Computed values

Crystal, Space group, Case, Theory, Remark, Result, lab value
CdTi4C2P, "P-6m2, hexagonal", -, r2SCAN meta-GGA, -, density ρ 5.398 g/cc; mean NN distance 2.295 Å; lattice parameter a 3.139 Å; cell parameter along the c axis 12.94 Å; mean distance between the cadmium site and the 12 closest atoms 3.097 Å, -
Ca2MgN2, C2/m, -1% biaxial strain in the (001) plane, DFT-LDA, -, atomic volume 16.4 A^3/atom, -
In2Ga2As3Sb, P3m1, at 2 GPa, r2SCAN meta-GGA, -, atomic volume 26.3 A^3/atom, -
HgSr2O2Br2, "C2/m, monoclinic", -, r²SCAN-L, -, calculated band-gap energy 3.35 eV, -
Pt2Os, "P-3m1, trigonal", -, BEEF-vdW, -, lowest Γ-point phonon frequency excluding acoustic modes (imaginary reported as negative) 74.57 1/cm, -
InZnRh2, "P4/mmm, tetragonal", -, r2SCAN meta-GGA, -, density ρ 10.80 g/cc; mean NN distance 2.654 Å; lattice parameter a 3.105 Å; cell parameter along the c axis 6.155 Å; mean distance between the indium site and the 8 closest atoms 2.739 Å, -
CaPbHf2O6, Imm2, -, SevenNet-l3i5 (machine-learned potential), -, atomic volume 13.6 A^3/atom, -
TeBr3, Cm, at 1.5 GPa, optB88-vdW, -, atomic volume 32.0 A^3/atom, -
Au2B, "Pnnm, orthorhombic", on the lattice of Pt2B, PET-OMAD-S (machine-learned potential), -, lowest Γ-point phonon frequency excluding acoustic modes (imaginary reported as negative) -56.80 1/cm, -
Zn3Mg3S2Se2Te2, "C2, monoclinic", -, r2SCAN meta-GGA, doubtful, orientationally averaged effective hole mass (harmonic average) 0.435 m_e, -
IrCrTa2, "P4/mmm, tetragonal", -2.4% biaxial strain in the (001) plane, r2SCAN meta-GGA, without LO-TO splitting, highest-frequency Γ mode without LO–TO splitting 286 1/cm, -
B3N2P, "Imm2, orthorhombic", -1.5% biaxial strain in the (100) plane, GGA-PBEsol, -, atomic volume 7.4 A^3/atom, -
Cu4BaAs2, "Cmmm, orthorhombic", -, r2SCAN meta-GGA, -, lattice parameter a 4.086 Å; unit-cell edge length b 15.34 Å; cell parameter along the c axis 4.124 Å; density ρ 6.958 g/cc; mean NN distance 2.546 Å; shortest bond length from Ba to its first coordination sphere 3.434 Å, -
Zr2SSe3, C2/m, -, rVV10, -, atomic volume 25.4 A^3/atom, -
TlTeS, P1, "+2.25% biaxial strain in the (001) plane, other dimensions held", r2SCAN meta-GGA, -, lowest Γ-point phonon frequency excluding acoustic modes (imaginary reported as negative) 29.79 1/cm, -
10H-SiC, "P3m1, trigonal", at 4 GPa, GGA-PBEsol, without LO-TO splitting, highest-frequency Γ mode without LO–TO splitting 960 1/cm, "SiC (3-layer polytype, F-43m) at ambient pressure: highest zone-centre phonon = 795 cm⁻¹ (Raman)"
Cu2Nb, "I4/mmm, tetragonal", -, GGA-PBEsol, -, electronic DOS in a window of about ±0.2 eV centered on the Fermi energy 0.693 states/eV per atom; average vF 5.844 10⁵ m/s; arithmetic mean of the Voigt and Reuss shear moduli 60.78 GPa; aggregate Young's modulus Y (VRH) 163.4 GPa; C11 241.8 GPa; C12 134.8 GPa, -
Sb2SSeTe, "P2_1/m, monoclinic", +2% biaxial strain in the (010) plane, rVV10, -, lowest Γ-point phonon frequency excluding acoustic modes (imaginary reported as negative) 35.15 1/cm, -
Ga3AgAs2Se2, "P-4m2, tetragonal", "+2.4% biaxial strain in the (110) plane, other dimensions held", GGA-PBEsol, without LO-TO splitting, highest-frequency Γ mode without LO–TO splitting 257 1/cm, -
Sn2ZrTiSb2, "P4mm, tetragonal", -, r²SCAN+D3(BJ)-ATM, -, formation energy per atom -0.43 eV/atom, -
GeSi2, "Imma, orthorhombic", "+1% uniaxial strain along [010], other dimensions held", Tersoff (force field), -, strain energy per atom 1.098 meV atom⁻¹; uniaxial stress (tension positive) 1.688 GPa, -
MgAs4, "P2_1/c, monoclinic", -, HSE06 hybrid DFT, -, formation energy per atom -0.30 eV/atom, MgAs4 (P41212): formation enthalpy = -126 kJ/mol (298 K)
NaMg2InSe3S, Cm, -, r2SCAN meta-GGA, -, Γ-point frequency of the computational cell's topmost phonon branch 318.3 1/cm; enthalpy of mixing ΔH_mix from the I-42m end members NaMg2InSe4 and NaMg2InS4 1.837 meV atom⁻¹, -
Al2Rh3Nb, "P4/mmm, tetragonal", -, SevenNet-0 (machine-learned potential), -, lowest Γ-point phonon frequency excluding acoustic modes (imaginary reported as negative) 76.53 1/cm, -